DFT results

Crystal & Symmetry & System & Method & Remark & Computed bandgap energy [eV] & experimental value \\
\hline
Na2O & Pn-3m, #224 & - & HSE06 & - & 1.8 & - \\
ordered Sn0.5Ge0.5S2 & I-4, #82 & uniaxial [100] strain of +2.4% & PBE & - & 2.1 & - \\
BiAsO4 & I41/a & - & HSE06@PBE & - & 4.2 & - \\
Ag2Cu2TeO6 & C2/m, #12 & in the Na2Cu2TeO6 lattice & PBEsol+U & - & 0.4 & - \\
PbBr2 & - & sheet & HSE06@PBE & - & 3.6 & - \\
FeSi-type RuSi & P213 & - & GW (G₀W₀@PBE) & doubtful: the step to a band edge, which was taken from another method's bands, may not hold here & 0.4 & band gap = 0.31 eV (activated resistivity) \\
ordered Mg0.25Zn0.75Te & P3m1, #156 & in the CdZn3Te4 lattice & r2SCAN+D3(BJ) & - & 1.7 & unstrained Mg0.25Zn0.75Te (alloy, F-43m): band gap = 2.4 eV (UV-vis-NIR transmittance) \\
51R-SiC & - & uniaxial [0001] strain of +0.75% & r2SCAN+rVV10 & - & 2.3 & unstrained SiC (4H, P63mc): band gap = 3.2 eV (298 K) \\
Al2NP & P3m1, #156 & - & PW91 & - & 0.0 & - \\
ordered Hf0.5Zr0.5O2 & I41/a, #88 & under biaxial strain of +1.5% in the (001) plane & HSE06@PBE & - & 6.0 & - \\
SnSeS & P1, #1 & (001) biaxial strain, ε∥ = +1%, ε⊥ = 0 & HSEsol & - & 1.3 & SnSeS (alloy, P-3m1): band gap = 1.59 eV (nanostructure, diffuse reflectance) \\
AuPd4In3 & P-6m2, #187 & in the AuAg4In3 lattice & PBE+SOC & - & 0.0 & - \\